According to r2SCAN+rVV10, Er-doped zinc-blende GaN (25% of cations replaced) (fully relaxed, single Ga36Er12N48 SQS) (remark: not checked against measurements) has an a-axis length of 4.663 Å.
According to PBEsol, yttrium-doped wurtzite GaN (16.7% of cation sites) ((0001) layer biaxially strained by +2%, one Ga40Y8N48 quasirandom cell, no configurational averaging) (remark: not checked against measurements) has an a-axis length of 3.353 Å and a lattice parameter c of 5.165 Å.
At the r2SCAN+rVV10 level, boron-doped wurtzite AlN (16.7% of cation sites) ((0001) layer biaxially strained by 0%, one Al40B8N48 quasirandom cell, no configurational averaging) (remark: not checked against measurements) shows an a-axis length of 3.018 Å and a lattice parameter c of 4.842 Å.
At the r2SCAN+rVV10 level, the 8-formula-unit BaTiO3 perovskite supercell with 1 Si substituted for Ti (stress-free, space group Cm, pseudocubic axes a ≤ b ≤ c) (remark: not checked against measurements; functionals give different space groups) shows a unit-cell dimension a of 3.940 Å, a unit-cell dimension b of 3.940 Å, a c of 4.107 Å, a V/f.u. of 63.73 Å3, a mean interoctahedral B–X–B bond angle of 171.6 degrees and a largest departure of a unit-cell angle from 90° of 0.1 degrees.
According to r2SCAN+rVV10, the 180° domain wall on (10-10) in wurtzite Zn0.750Cd0.250O (the zigzag inversion boundary IDB*, one random arrangement of 216 sites) has an a (single domain) of 3.320 Å and a c_single-domain of 5.303 Å.
At the PBEsol level, Gd-doped zinc-blende GaN (4.17% of cations replaced) (fully relaxed, single Ga46Gd2N48 SQS) (remark: not checked against measurements) shows an a-axis length of 4.531 Å.
According to LDA, wurtzite Al0.83Sc0.17N with La on 16.7% of the cation sites (stress-free, one quasi-random Al32Sc8La8N48 cell) (remark: not checked against measurements) has an a-axis length of 3.305 Å and a lattice parameter c of 5.134 Å.
At the LDA level, layered hexagonal (held flat) AlN with Zn on 8.33% of the cation sites and Ti on 8.33% of the cation sites (stress-free, one quasi-random Al40Zn4Ti4N48 cell) (remark: not checked against measurements) shows an a-axis length of 3.296 Å and a lattice parameter c of 4.164 Å.
At the HSE06 level, polar orthorhombic (Pca21) ZrO2 with Y on 6.25% of the cation sites, Gd on 6.25% of the cation sites and compensating vacancies on 3.12% of the O sites (stress-free, one quasi-random Zr28Y2Gd2O62 cell) (remark: not checked against measurements; a more distorted form of the stress-free polar phase is lower) shows an a-axis length of 5.288 Å, a cell length b of 5.103 Å and a lattice parameter c of 5.157 Å.
According to r2SCAN+rVV10, o-Hf0.5Zr0.5O2 (Pca2₁, polar) ((001) layer biaxially strained by -2%, one Hf16Zr16O64 quasirandom cell, no configurational averaging) (remark: not checked against measurements) has an a-axis length of 5.145 Å, a cell length b of 4.939 Å and a lattice parameter c of 5.131 Å.
According to r²SCAN, polar orthorhombic ZrO2 (space group 29) with cation-site Sr at 3.12% and compensating O vacancies on 1.56% of the O sublattice ((001) layer biaxially strained by -3%, one Zr31SrO63 quasirandom cell, no configurational averaging) (remark: not checked against measurements) has an a-axis length of 5.138 Å, a cell length b of 4.925 Å and a lattice parameter c of 5.226 Å.
According to PBEsol, layered hexagonal GaN alloyed with Mg and Ti (4.17% and 4.17% of the cation sublattice, respectively), flat layers imposed (fully relaxed, single Ga44Mg2Ti2N48 SQS) (remark: not checked against measurements) has an a-axis length of 3.323 Å and a lattice parameter c of 4.678 Å.
At the r²SCAN level, Heusler LiNi2Sn (remark: the lattice has imaginary phonons at 295 K in one or more functionals) shows a unit cell dimension a of 5.9429 Å. In experiments on LiNi2Sn (Fm-3m), a = 5.963 Å (diffraction).
At the PBEsol level, wurtzite-structure Al0.75Sc0.25N with 12.5% cation-site occupancy by zirconium and 4.17% charge-compensating metal-site vacancies (fully relaxed, single Al28Sc12Zr6N48 SQS) (remark: not checked against measurements) shows an a-axis length of 3.344 Å and a lattice parameter c of 4.811 Å.
According to r2SCAN+rVV10, polar orthorhombic (Pca21) ZrO2 with Y on 6.25% of the cation sites and compensating vacancies on 1.56% of the O sites ((111) film at -3% biaxial strain, one quasi-random Zr30Y2O63 cell) (remark: not checked against measurements) has an a-axis length of 5.207 Å, a cell length b of 5.031 Å and a lattice parameter c of 5.081 Å.
According to r²SCAN, rocksalt Al0.67Sc0.33N co-doped with 4.17% Ti on the cation sublattice and 4.17% C on the anion sublattice (fully relaxed, single Al30Sc16Ti2C2N46 SQS) (remark: not checked against measurements) has an a-axis length of 4.235 Å.